Simulation summary

PBEsol predicts that TeSe (space group Imma) has a density of states within about 0.4 eV of the Fermi level of 0.525 states/eV per atom.

PBE+D3(BJ) predicts that BaZrTe6 (space group Amm2) has a volume of 30.2 Å³/atom.

EAM (force field) gives AlNiCu (space group P3m1) (remark: doubtful: it relaxed to a cell whose proportions differ from the given one's by over 8%; without LO-TO splitting) a highest zone-center phonon frequency of 250 cm-1.

WC gives TaTiCrC (space group P-3m1) a density of states within about 0.2 eV of the Fermi level of 0.926 states/eV per atom.

r²SCAN gives iridium ditelluride (space group C2/m) a volume of 24.3 Å³/atom. As measured, IrTe2 (C2) has a volume of 23.77 Å³/atom (100 K, diffraction).

LDA gives WMoS2Te2 (space group P-6m2) (+1% uniaxial deformation along [0001]) a lowest optical phonon at the zone centre (negative if imaginary) of 32.52 cm⁻¹.

PBE gives antiperovskite Co3ZnC a density of states within about 0.2 eV of the Fermi level of 0.767 states/eV per atom, a spin polarisation near the Fermi level of -60.16 % and a largest spin moment on one atom of 0.400 μB.

PET-MAD-S 1.6 (machine-learned potential) gives GeSi3O8 (space group Fmm2) (at 12 GPa) a volume of 16.8 Å³/atom.

PBE gives Li4Sc5Cr2 (space group Pbam) a lattice constant a of 7.703 Å, a lattice constant b of 18.17 Å and a lattice constant c of 3.217 Å.

MACE-MPA-0 (machine-learned potential) predicts that NaAgCl2 (space group P3m1) has a shear modulus (Hill average) of 3.46 GPa, a Young's modulus (Hill average) of 9.83 GPa, an elastic constant C11 of 32.82 GPa, an elastic constant C12 of 25.12 GPa, an elastic constant C13 of 18.38 GPa and an elastic constant C33 of 17.35 GPa.

LDA gives SnGeS4 (space group P2/m) (+4.5% shear strain between [010] and [001]) a hole mass (harmonic mean over directions) of 0.759 m_e, an energy relative to the unstrained cell of 7.204 meV/atom and a shear stress of 2.568 GPa.

revTPSS predicts that NbWO4 (space group Cmmm) has a density of states within about 0.2 eV of the Fermi level of 0.468 states/eV per atom.

vdW-DF2 gives Lu2GaScO6 (space group P-6m2) (+1.5% uniaxial strain along [1-100]) a mean electron effective mass of 0.86 m_e.

PBE predicts that Ga5As4Sb (space group R3m) (-1% biaxial strain in the (10-10) plane) has a lattice constant c of 50.15 Å, a density of 5.190 g/cm³, a mean distance to the nearest neighbour of 2.488 Å, a shortest distance from As to its first shell of neighbours of 2.462 Å, a longest distance from As to its first shell of neighbours of 2.517 Å and a strain normal to the (10-10) plane of 0.617 %.

HSE06 predicts that tetragonal lead titanate has a calculated band gap of 3.19 eV.

LDA gives silver chloride (space group P63mc) a calculated band gap of 0.81 eV. In experiments on AgCl (Fm-3m), the band gap is 3.25 eV (indirect).

r²SCAN predicts that Hf2ZrC3 (space group I4/mmm) has a formation energy of -1.11 eV/atom.

LDA predicts that MnCu2 (space group Pnma) (+4.5% uniaxial deformation along [100]) has a net magnetic moment of 0.00 μB/atom.

MACE-MPA-0+D3(BJ) (machine-learned potential) predicts that Lu2GaInO6 (space group P-6m2) has a formation energy of -2.91 eV/atom.

PET-OMAD-S (machine-learned potential) gives HfSnSe4 (space group Cmmm) a formation energy of -0.65 eV/atom.

CHGNet 0.3.0 (machine-learned potential) gives W5Ir (space group Cmmm) (at 7.5 GPa) a volume of 15.6 Å³/atom.

r²SCAN predicts that NiAs-type NbS (space group P63/mmc) (remark: doubtful: it relaxed to a cell whose proportions differ from the given one's by over 8%) has a density of states within about 0.2 eV of the Fermi level of 1.008 states/eV per atom and a mean Fermi velocity of 3.609 10⁵ m/s.

MS2 predicts that Ta2ZrN3 (space group P-6) has a density of states within about 0.2 eV of the Fermi level of 0.227 states/eV per atom.

MACE-MPA-0 (machine-learned potential) predicts that Sc2InGaN4 (space group I4/mmm) (+1.5% biaxial strain in the (001) plane) has an energy relative to the unstrained cell of 5.126 meV/atom and a mean in-plane stress, positive in tension of 4.592 GPa.

PW91 gives ScAl3N4 (space group Pm-3m) (at 4 GPa) a lowest optical phonon at the zone centre (negative if imaginary) of 254.1 cm⁻¹, a mean electronic relative permittivity of 6.525, a long-wavelength refractive index (mean over directions) of 2.554 and a birefringence (extraordinary less ordinary index) of 0.000.

PBEsol predicts that KLaSn2O6 (space group P4/mmm) (remark: without LO-TO splitting) has a highest zone-center phonon frequency of 732 cm-1.

LDA gives C16 Zr2Ni (-4.5% uniaxial deformation along [100]) a density of states within about 0.2 eV of the Fermi level of 1.074 states/eV per atom.

r²SCAN predicts that Ru4PdNi3Si4 (space group Pm) has a lattice constant a of 5.234 Å, a lattice constant b of 3.932 Å, a lattice constant c of 7.247 Å, a density of 8.928 g/cm³, a mean distance to the nearest neighbour of 2.362 Å and a β of the conventional cell of 94.70 °.

PBEsol gives corundum-type titanium(III) oxide (+0.5% uniaxial deformation along [0001]) (remark: doubtful) a density of states within about 0.2 eV of the Fermi level of 0.421 states/eV per atom.

PBE predicts that Ga5AlN4P2 (space group P3m1) has a density of states within about 0.4 eV of the Fermi level of 0.065 states/eV per atom.

PET-OMat-S+D3(BJ) (machine-learned potential) gives magnesium arsenide (space group Pn-3m) (+0.8% equibiaxial strain in (001)) (remark: without LO-TO splitting) a highest zone-center phonon frequency of 360 cm-1.

PBEsol predicts that orthorhombic zirconium ruthenium phosphide (+0.5% uniaxial deformation along [001]) has a volume of 15.0 Å³/atom.